DFT results

Compound, Symmetry, System, Method, Computed band gap [eV], experiment
vanadium tetraphosphide, No. 15, under biaxial strain of -0.8% in the (100) plane, HSE06 hybrid DFT, 0.00, -
ordered In0.6Ga0.4As, No. 160, in the In3Ga2P5 lattice, HISS, 1.26, -
InGa2P3, No. 20, -, r²SCAN+rVV10, 1.69, -
ZnAsS3, C2/m, -, DD-r²SCANH, 3.04, -
Ba2Hg3Ga, No. 25, -, HISS, 0.00, -
PtTe2, P-3m1, +0.5% uniaxial strain along [11-20], HSE06 hybrid DFT, 0.00, "PtTe2 (1T monolayer, P-3m1): band gap = 0.51 eV (monolayer, film, scanning tunneling spectroscopy)"
YAgSeS, No. 156, -, HSEsol, 2.52, -
dipotassium disulfide, No. 187, -, r2SCAN meta-GGA, 1.71, -
In4AlP4As, No. 44, under biaxial strain of +1.5% in the (010) plane, TASK, 1.78, -
gallium mononitride, No. 194, -, revPBE0, 3.43, "GaN (2H, P63mc): band gap = 3.4 eV"
Y3Sc2InN6, No. 12, +2.4% [010] uniaxial strain, TPSSh, 1.33, -
NbMoCN, No. 160, external pressure of 5 GPa, DFT (PBEsol), 0.00, -
In3GaP4, Amm2, -, r²SCANh, 1.49, "In0.75Ga0.25P (P63mc): band gap = 1.6 eV (nanostructure, 10 K, photoluminescence assigned to band-to-band emission)"
WTiC2, No. 157, -, r2SCAN meta-GGA, 0.00, -
Ag2AlGaSSe3, P1, -, r²SCANh, 2.13, -
Sc2InS, No. 166, -, HSE06 hybrid DFT, 0.00, -